Calculated properties

At the DFT (PBEsol) level, Al<sub>2</sub>LuLaO<sub>6</sub> in I-42m, tetragonal shows an electron effective mass m* of 0.72 m_e.

At the r2SCAN meta-GGA level, VNb<sub>4</sub>Se<sub>8</sub> in P6<sub>3</sub>/mmc, hexagonal shows a volume per atom of 21 Å3/atom.

According to DFT (PBE), Mg<sub>2</sub>LaB in P6<sub>2</sub>22, hexagonal has a DOS within ~0.4 eV of E<sub>F</sub> of 0.746 states/eV per atom.

At the PET-OMAD-S (machine-learned potential) level, Sn<sub>8</sub>AuSb in C222, orthorhombic shows an E<sub>f</sub> of 0.0 eV/atom.

At the SevenNet-0 (machine-learned potential) level, RuHfBa<sub>2</sub>O<sub>6</sub> in P4/mmm, tetragonal (-0.8% biaxial strain in the (001) plane) (remark: not the ground state) shows a volume per atom of 14 Å3/atom.

At the DFT (PBE) level, PbGe<sub>3</sub> in P-4m2, tetragonal shows an E<sub>f</sub> of 0.2 eV/atom.

At the PBE+U level, Al<sub>15</sub>HfEu<sub>4</sub> in R-3m, rhombohedral shows a lattice parameter along the a axis of 6.182 Å and a lattice constant c of 36.44 Å.

At the DFT (PBE) level, rock-salt YSb (at 4 GPa) shows a DOS within ~0.2 eV of E<sub>F</sub> of 0.143 states/eV per atom.

At the DFT (PBEsol) level, RbCuF3 in Pm-3m (on the lattice of RbMnF3) shows a DOS within ~0.4 eV of E<sub>F</sub> of 0.368 states/eV per atom.

According to DFT (PBEsol), Nb<sub>2</sub>O<sub>5</sub> in Pmm2, orthorhombic (+0.8% biaxial strain in the (010) plane) has a volume per atom of 12 Å3/atom. In experiments on unstrained Nb2O5 (C2/c), the volume is 11.91 Å³/atom (diffraction).

According to DFT-LDA, MoB in I4<sub>1</sub>/amd, tetragonal (-2.4% biaxial strain in the (001) plane, other dimensions held) (remark: doubtful: the average over energy may be far from the value at the Fermi level itself, and can even change the other way) has a DOS within ~0.2 eV of E<sub>F</sub> of 0.302 states/eV per atom.

At the WC level, Bi<sub>2</sub>Sr<sub>3</sub>O<sub>8</sub> in R-3m, rhombohedral (remark: without LO-TO splitting) shows a highest-frequency Γ mode without LO–TO splitting of 700 cm^-1.